DFT results

At the r2SCAN level, the (112) orthorhombic potassium sulfocyanate surface shows a γ$_{surf}$ of 0.1 J m-2. At the PBEsol+DMFT at 600 K with a fixed double counting, paramagnetic level, V$_{3}$Al$_{2}$C (space group P4$_{1}$32) shows a DMFT-calculated electronic gap of the paramagnet of 0.0 eV, a m*/m$_{DFT}$ from DMFT of 1.20, a γ$_{DMFT}$ per f.u. of 8.7 mJ/(mol K²), a max. local √⟨m_z²⟩ (DMFT) of 1.81 μB and a max. long-lived local moment m$_{z}$ (DMFT, PM phase) of 0.10 μB. At the HSE06 level, Br$_{3}$Cl (space group P$\bar{1}$) shows a calculated band-gap energy of 2.8 eV. According to r2SCAN+U, terbium chromate(V) (space group I4$_{1}$/a) has a bulk modulus B$_{0}$ of 160 GPa. In experiments on Al (Fm-3m), the mean surface energy is 1.14 J/m² (at 23-32% of melting temperature, possibly oxidized surface, void annealing). At the r2SCAN level, the (110) fcc aluminium surface shows a γ$_{surf}$ of 1.1 J m-2. When Li2MnO3 (C2/m) is measured, the volume is 8.24 Å³/atom (diffraction). At the r2SCAN+U level, monoclinic Li$_{2}$MnO$_{3}$ shows a V/N of 8 Å3/atom. At the r2SCAN+U level, Cu2CoSiO5 (space group C2/m) shows a G of 47 GPa and a Young's modulus (Y) of 125 GPa. According to r2SCAN+U, zircon-type holmium chromate(V) has a crystal density of 6.00 g/cc and a formation energy with respect to competing phases of -6 meV atom⁻¹. According to the RPA on the spins' coupling (on r2SCAN+U's orbitals), BaY$_{2}$NiO$_{5}$ (space group Immm) has an E$_{AFM}$ − E$_{FM}$ (RPA) of -57 meV per magnetic atom and a superexchange interaction via one bridging anion in the random-phase approximation of -28.3 meV. At the r2SCAN level, HoFeB4 (space group Pbam) shows a ΔE$_{f}$ of -0.6 eV/atom. According to r2SCAN, CuAu-type NaBi has a V/N of 28 Å3/atom. According to r2SCAN, at 300 K with vibrations, Ca$_{3}$Ga$_{5}$ (space group Cmcm) has a mean atomic volume at T = 300 K (r²SCAN, lattice vibrations included) of 22.51 Å3/atom. According to diffusion Monte Carlo on cohesion (with LDA's fixed nodes), wurtzite-derived beryllium silicon nitride has an E$_{coh}$ (DMC) of 5.90 eV/atom. At the r2SCAN level, the (201) molybdenum iron boride surface (space group P4/mbm) shows an E$_{vac}$ − E$_{F}$ of 4.8 eV. According to r2SCAN, the (110) Mn$_{5}$Co$_{3}$ surface (space group P4/mmm) has a γ$_{surf}$ of 2.2 J m-2. According to derived from the RPA on the spins' coupling (on r2SCAN+U's orbitals), Li$_{2}$CrF$_{6}$ (space group P2$_{1}$/c) (remark: too small to rank the orders) has a ΔE$_{RPA}$ = E(FM) − E(lowest antiparallel order) of 0.0 meV per magnetic atom. According to r2SCAN, the (10$\bar{1}$1) NbMn$_{2}$ Laves phase surface has a γ$_{surf}$ of 2.4 J m-2. According to a fit to the RPA's screening (on r2SCAN's bands), MgSiAsP (space group I212121) has a screening parameter of 1.18 Å⁻¹. At the r2SCAN level, K$_{4}$Hf$_{5}$O$_{12}$ (space group P$\bar{3}$m1) shows a crystal density of 6.85 g/cc, a formation energy with respect to competing phases of -21 meV atom⁻¹ and a cohesion energy of 6.54 eV/atom. At the r2SCAN+U level, ScTiO$_{3}$ (space group R$\bar{3}$) shows a net magnetic moment μ of 0.0 μB per atom. According to r2SCAN, the (11$\bar{2}$0) Ti$_{2}$MnFe$_{3}$ surface (space group P6$_{3}$/mmc) has a γ$_{surf}$ of 2.5 J m-2. At the HSE06 level, ZnInAlO4 (space group Cmcm) shows a calculated band-gap energy of 3.3 eV. Experimentally, BeSe (F-43m) has a density of 4.315 g/cm³ (sphalerite) and a cohesive energy of 725 kJ/mol (heats of formation). According to r2SCAN+rVV10, zinc-blende BeSe (space group F-43m) has a crystal density of 4.28 g/cc, a formation energy with respect to competing phases of -943 meV atom⁻¹ and a cohesion energy of 4.24 eV/atom. According to r2SCAN, InSn$_{4}$Te$_{5}$ (space group R$\bar{3}$m) has a G of 23 GPa and a Young's modulus (Y) of 59 GPa.